When Hf5Au10Zn3In2 in I4/mmm, #139 is calculated with DFT (r2SCAN) (remark: with spin-orbit coupling), the energy relative to competing phases is 38 meV/atom.
We ran hybrid DFT (HSE06) on SnVO4 in Cmmm, #65 (remark: the magnetic order is undecided) and found that its largest site-resolved magnetic moment is 0.81 μ_B, its magnetisation μ0M is 0.18 T and its energy by which FM order is favored over the best competing order is 0.0 meV per magnetic atom.
We ran DFT (r2SCAN) on BiFeCl4 in P4/nnc, #126 and found that its ΔEf is -1.03 eV atom⁻¹.
When Ga4SbP3 in P63mc, #186 is calculated with hybrid DFT (HSE06), the computed minimum direct energy gap is 1.25 eV and the computed band gap including spin-orbit coupling is 1.14 eV.
When Rb4Li3CuSe2S2 in P-4m2 is calculated with rev-vdW-DF2, the net magnetic moment μ is 0.00 Bohr magnetons per atom.
When Na2GeO3 (sodium germanate) in C2/m, #12 is calculated with hybrid DFT (HSE06), the computed band gap is 5.07 eV.
When the (01-12) facet of Na2Ba3Sr3Ca2B6N12 in R-3m, #166 is calculated with DFT (r2SCAN) (remark: perhaps lowered by a distortion), the surface energy per unit area is 1.64 J/m2.
When Cu2CdSnS4 (copper cadmium tin sulfide) in I-4, #82 is calculated with hybrid DFT (HSE06), the computed band gap is 1.07 eV. When Cu2CdSnS4 (tetragonal, I-42m) is measured, the band gap is 1.38 eV.
We ran r2SCAN+rVV10 on HgGe10 in P6/mmm, #191 and found that its net magnetic moment μ is 0.00 Bohr magnetons per atom.
When CaSiP2 in Fdd2, #43 is calculated with r2SCANh, the computed band gap is 2.09 eV.
When the (01-18) facet of FeNi2Ir2 in R-3m, #166 is calculated with DFT (r2SCAN), the E_vac − EF is 5.08 eV.
When Lu2Y2C3 in Cmmm, #65 is calculated with r2SCAN+rVV10, the volume is 17.8 Å³/atom.
We ran DFT (r2SCAN) on interstitial H in NiPt3Zn4 in I4/mmm and found that its binding energy Eb of one inserted H atom is -0.47 eV, its ΔV_rel(H_i) is 3.8 Å3 and its net spin moment change of the simulation cell after inserting one hydrogen atom is 0.00 μ_B.
When Rb3ScBr6 in P21/c, #14 is calculated with r2SCAN+rVV10, the crystal density is 3.77 g/cc, the energy relative to competing phases is -20 meV/atom and the cohesive energy of the solid is 3.59 eV atom⁻¹.
We ran DFT (r2SCAN) on CrZr2VN4 in Cm, #8 and found that its net magnetic moment μ is 0.29 Bohr magnetons per atom.
We ran DFT-PBEsol on Sc5Ta6N12 in R-3m, #166 and found that its ΔEf is -1.69 eV atom⁻¹.
We ran r2SCAN+rVV10 on Li2Mg5In2O9 in Cm and found that its bulk modulus B is 154 GPa.
We ran DFT (r2SCAN) on Ni2GeSb in Pmmn and found that its net magnetic moment μ is 0.00 Bohr magnetons per atom.
We ran r2SCAN+U on CaFe15InSi15O48 in P1, #1 (remark: the magnetic order is undecided) and found that its largest site-resolved magnetic moment is 3.91 μ_B, its magnetisation μ0M is 0.07 T and its energy by which FM order is favored over the best competing order is -4 meV per magnetic atom.
When RbLi2Sc3O6 in P-3m1, #164 is calculated with G0W0 from r2SCAN, the computed QP gap at the G0W0 level is 5.96 eV.
We ran r2SCAN+rVV10 on In2ONF in Ibca, #73 and found that its shear modulus μ is 51 GPa and its modulus of elasticity in tension is 137 GPa.
We ran r2SCAN+rVV10 on Ta8As3Se in P4mm and found that its net magnetic moment μ is 0.00 Bohr magnetons per atom.
When In2AlAs3 in Pmn21 is calculated with G0W0 from r2SCAN (with r2SCAN's spin-orbit coupling added), the computed minimum direct band gap (G0W0+SOC) is 1.05 eV and the computed energy difference between the lowest direct and fundamental quasiparticle gaps (G₀W₀ including spin–orbit coupling) is 0.00 eV.
When the (010) surface of MgMo3F20 in P21/c is calculated with HSE06, as a correction to r2SCAN+U+rVV10, the ionization energy I from DFT-HSE06 is 10.41 eV and the E_vac − E_CBM (HSE06, most stable face) is 6.59 eV.
When Mg2Cd3Se5 in I-4m2, #119 is calculated with r2SCAN+rVV10, the shear modulus μ is 15 GPa and the modulus of elasticity in tension is 42 GPa.
When the (113) facet of RhPdAuIn2 in Amm2, #38 is calculated with r2SCAN+rVV10, the surface energy per unit area is 1.32 J/m2.
We ran hybrid DFT (HSE06) on Ni2GaO2(BO3) in Pbam, #55 and found that its volume is 9.2 Å³/atom. In the lab, it shows a volume of 9.27 Å³/atom (diffraction).
We ran r2SCAN+rVV10 on Td-molybdenum ditelluride and found that its net magnetic moment μ is 0.00 Bohr magnetons per atom.
When RbAlTiO4 in P-1, #2 is calculated with r2SCAN+rVV10, the shear modulus μ is 39 GPa and the modulus of elasticity in tension is 104 GPa.
When the (001) facet of BaYSbS in P4/nmm, #129 is calculated with r2SCAN+rVV10, the E_vac − EF is 1.51 eV.
We ran r2SCAN+U on Mo5O12 in Ia-3d, #230 and found that its volume is 16.8 Å³/atom.
We ran hybrid DFT (HSE06) on TaSbO4 in P21/c, #14 and found that its ΔEf is -2.23 eV atom⁻¹.